DFT results

* Sr2Sb3AsP2 in P1: PET-OMat-S (machine-learned potential) formation energy -0.45 eV/atom
* Sc5PBi4 in No. 71: PBEsol formation energy -0.84 eV/atom
* SbSe2 in No. 205: HSE06+D3(BJ) (remark: doubtful: it includes the strain energy of another functional's geometry) formation energy 0.05 eV/atom
* MgCdHgSe3 in No. 20: PBEsol formation energy -0.65 eV/atom
* Sn2SSe in No. 160: LDA formation energy -0.42 eV/atom
* RuNi3Cu4 in Cmm2: MACE-MPA-0 (machine-learned potential) formation energy 0.12 eV/atom
* Sr3Ca3Ge10 in No. 5: PET-OMat-S (machine-learned potential) formation energy -0.50 eV/atom
* Mg2Cd2S3Se in No. 35: r2SCAN formation energy -1.21 eV/atom
* Y6NbSe12 in No. 148: PBEsol formation energy -1.53 eV/atom
* UNi2 in No. 63: rVV10 (remark: doubtful: it includes the strain energy of another functional's geometry) formation energy -0.17 eV/atom; vs measured: UNi2 (P63/mmc): formation enthalpy -113.7 kJ/mol (295 K, solution calorimetry in liquid aluminium)
* Sn2Ge5S7 in No. 166: LDA formation energy -0.54 eV/atom
* PdGaBr6 in No. 2: r2SCAN formation energy -0.61 eV/atom